Simulation summary

Within HSE06, a neutral Sr-on-Na antisite in NaSr<sub>2</sub>RuO<sub>6</sub> [P2<sub>1</sub>/c] (40-atom supercell, elemental reference states) (remark: doubtful: it includes the strain energy of another functional's geometry) is found to have a formation energy E<sub>f</sub> of -3.1 eV.
an orthorhombic silver aluminum oxide(100) slab (t<sub>film</sub> = 5.3 Å) was studied in HSE06, where its calculated band gap E<sub>g</sub> equals 3.0 eV. As measured, bulk AgAlO2 (Pna21) has a band gap of 2.95 eV (powder).
A neutral Nb vacancy in TiNb2Al9 [Fmmm] (36-atom cell) was studied in PBEsol, where its density of states within about 0.4 eV of the Fermi energy equals 0.324 states/eV per atom.
A neutral Fe vacancy (site 2 of 4) in Hf<sub>3</sub>Fe<sub>8</sub>Ga [Cm] (36-atom supercell, elemental reference states) was studied in r2SCAN, where its formation energy E<sub>f</sub> equals 3.2 eV.
Ta<sub>2</sub>Mo<sub>3</sub> [P4/mmm] was studied in PBEsol, where its formation energy per atom equals -0.2 eV per atom.
a Hf<sub>2</sub>NiAg<sub>3</sub>(110) slab [P4mm] (t<sub>film</sub> = 7.2 Å) was studied in PBEsol, where its E<sub>vac</sub> − E<sub>F</sub> equals 4.4 eV.
Within PET-OMat-S (machine-learned potential), a Ti<sub>4</sub>Ru<sub>5</sub>Ga(110) slab [P4/mmm] (t<sub>film</sub> = 6.5 Å) is found to have a specific surface energy of 2.4 J/m2.
MgYSc [P4/nmm] was studied in optB88-vdW, where its calculated band gap E<sub>g</sub> equals 0.0 eV.
Within PET-MAD-S 1.6 (machine-learned potential), CaPbCu<sub>2</sub>As<sub>2</sub>F<sub>2</sub> [Imma] is found to have a formation energy per atom of -1.4 eV per atom.
Within rev-vdW-DF2, Tl<sub>2</sub>HgSe<sub>2</sub> [Pbam] is found to have an electron effective mass m* of 0.30 mₑ.
A neutral Cu vacancy in Pt9Cu3B5 [P-62m] (34-atom cell, from the pure elements) was studied in PET-OMat-S (machine-learned potential), where its formation energy E<sub>f</sub> equals 0.6 eV.
Within r2SCAN, a Ti<sub>4</sub>TaRu<sub>3</sub>Cu<sub>2</sub>(11-20) slab [R3m] (t<sub>film</sub> = 6.5 Å) is found to have a specific surface energy of 2.2 J/m2.